| Compound | Symmetry | Case | Theory | Result | experimental value |
|---|---|---|---|---|---|
| Fe₂Pt | Fd-3m | point defect Ag_Pt, 1 in 8 | r²SCAN | density of states within about 0.4 eV of the Fermi level 0.491 states/eV per atom; spin polarisation near the Fermi level -47.79 %; net spin moment of the cell 47.32 μB; largest spin moment on one atom 2.838 μB | - |
| L10 CoPt | P4/mmm | - | WC | density of states within about 0.4 eV of the Fermi level 1.188 states/eV per atom; spin polarisation near the Fermi level -57.61 %; largest spin moment on one atom 1.890 μB | ordered moment = 1.7 μB (for Co, on a powder) |
| K₂TlSbCl₆ | R3 | point defect v_Cl⁰ (site 1 of 2), 30-atom cell, from the pure elements | PET-OMat-S+D3(BJ) (machine-learned potential) | formation energy 3.05 eV | - |
| PrSF | P4/nmm | - | HSE06 | largest spin moment on one atom 1.904 μB | - |
| Ru₇Ir₅ | P3m1 | point defect Co_Ru (site 4 of 7), 4.76% Co | optB88-vdW | density of states within about 0.4 eV of the Fermi level 0.926 states/eV per atom | - |
| TiNb6Ga | Amm2 | Zr substituting for Ti, 1 in 4 | PBEsol | density of states within about 0.4 eV of the Fermi level 1.005 states/eV per atom | - |
| AcZnAsO | P4/nmm | (101) surface, 3.8 Å film | r²SCAN | surface energy 0.73 J/m² | - |
| Ba₃HfSn₂O₉ | P-3m1 | point defect In_Sn, 1 in 6 | LDA | calculated widest gap near the Fermi level 2.768 eV; calculated gap between filled and empty levels 0.000 eV | - |